| Crystal | Space group | Case | Functional | Remark | Theoretical smallest direct gap [eV] | experiment |
|---|---|---|---|---|---|---|
| 2H-silicon(10-11) surface | - | slab thickness 10.3 Å, H-passivated | GGA-PBEsol | - | 1.058 | bulk Si (Fd-3m): smallest direct gap = 3.3 eV (298 K) |
| Pb₂SSe(11-20) surface | R-3m, #166 | 10.8 Å thick film | PBE0@PBE | - | 1.243 | bulk PbS0.5Se0.5 (alloy, Fm-3m): band gap = 0.33 eV (300 K) |
| BaSrZn2O2S2 | Amm2 | - | HSEsol | - | 3.663 | - |
| BiSb₃Te₆ | Pm, #6 | - | r²SCAN+rVV10 | doubtful: the gap is so narrow that the bands may be crossed or inverted | 0.136 | BiSb3Te6 (alloy, R-3m): band gap = 0.17 eV (FTIR absorption edge) |
| Ge₂SSe | Pmc2₁, #26 | - | HSE06@PBE | - | 1.675 | Ge2SSe (alloy, Pnma): smallest direct gap = 1.38 eV (polarised absorption and photoreflectance) |
| TiNaRbF₆ | F-43m, #216 | - | GGA-PBEsol | - | 4.776 | - |
| tetragonal germanium disulfide(110) surface | I-42d, #122 | 13.8 Å thick film | r²SCAN | - | 2.325 | - |
| GaCuSTe(11-20) surface | R3m, #160 | 7.9 Å thick film | HSE | - | 2.002 | - |
| diamond (carbon) | - | - | HSE | - | 7.008 | smallest direct gap = 7.3 eV (diamond, Γ25'v to Γ15c) |
| B3 aluminum arsenide | - | - | HSE06@PBE | - | 2.532 | smallest direct gap = 3.14 eV (zincblende, 300 K, transmission) |
| WMoO6 | Pm | sheet, 2 layers | optB88-vdW | - | 1.542 | - |
| SnGeO₄(010) surface | Cmmm, #65 | 6.6 Å thick film | GGA-PBE | - | 1.268 | - |
| Al₂AsSb(11-20) surface | R3m, #160 | 6.3 Å thick film | GGA-PBE | doubtful: the gap is so narrow that the bands may be crossed or inverted | 0.162 | - |
| ZnCd₂S₂Se(010) surface | Cm, #8 | 8.0 Å thick film | LDA | - | 1.656 | - |
| MoSnSrO₆(11-20) surface | P312, #149 | 5.3 Å thick film | GGA-PBEsol | - | 1.627 | - |
| vacancy-ordered double perovskite Cs2PbCl6 | Fm-3m | - | RPBE+D3(BJ) | - | 1.478 | - |